compound  space group  case  measured  functional  remark  result
NbO4Ti  No. 119  (100) slab, thickness t = 3.9 Å  -  PBE  -  net magnetization 0.00 μB/atom
Al3InSb4  No. 215  point defect Ge_Sb, 6.25% Ge doping  -  PBEsol  -  theoretical max. energy gap near EF 0.803 eV; theoretical energy gap between occupied and unoccupied states 0.000 eV
AgAs4Co  No. 14  point defect V_Ag^×, 24-atom simulation cell  -  PBE  -  DOS within ~0.4 eV of EF 0.385 states/eV per atom
B8Sc3Y  No. 191  -  -  LDA  doubtful: it includes the strain energy of another functional's geometry  mixing enthalpy with respect to P6/mmm YB2 and P6/mmm ScB2 24.89 meV/atom
wurtzite AlN  P63mc  neutral H interstitial, 48-atom cell  -  r²SCAN  -  total magnetization of the cell 1 Bohr magnetons; largest local spin magnetic moment μ_spin 0.295 Bohr magnetons
Pb5S4Se  No. 166  -  -  PBEsol  -  theoretical band gap Eg 0.20 eV
N3PTa2Ti2  No. 139  -  -  r2SCAN+rVV10  -  DOS within ~0.4 eV of EF 0.495 states/eV per atom
CdSe3Zn2  No. 156  (11-20) slab, thickness t = 6.1 Å  -  LDA  -  surface energy σ 0.49 J/m²
monoclinic GaInO3  -  (100) slab, thickness t = 12.7 Å  -  PBEsol  -  ionization potential (IP) 6.75 eV
LaRu3Si2  No. 191  -  LaRu3Si2 (P63/m): volume = 16.55 Å³/atom (diffraction)  PET-OMAD-S (machine-learned potential)  -  cell volume per atom 16.3 Å^3/atom
bulk Janus 3R-MoSSe  -  -  -  PBE+D3(BJ)  -  unit-cell edge length a 3.216 Å; c-axis length 18.39 Å; D_calc 6.259 g/cc; average nearest-neighbor distance 2.444 Å; average interlayer spacing 6.130 Å
C2Ge2Si3Sn  No. 6  -  -  PW91  doubtful: it includes the strain energy of another functional's geometry  formation energy per atom 0.36 eV per atom
CGeSiSn  No. 156  -  -  PBE  -  unit-cell edge length a 3.766 Å; c-axis length 12.40 Å; D_calc 5.046 g/cc; average nearest-neighbor distance 2.196 Å; average distance from Ge to its 3 nearest neighbors 2.353 Å
AsBiCaMn  No. 119  point defect Fe_Mn, biaxially strained by +3% in the ordered crystal's own (001) plane, 1 out of 10  -  PBEsol  doubtful  total magnetization of the cell 0.218 Bohr magnetons; largest local spin magnetic moment μ_spin 3.368 Bohr magnetons
BiSb  No. 160  (11-20) slab, thickness t = 6.7 Å  -  HSE06@PBE  -  CBM depth below vacuum 4.19 eV
O4TiV  No. 65  (010) slab, thickness t = 6.5 Å  -  PBEsol  -  work function 5.19 eV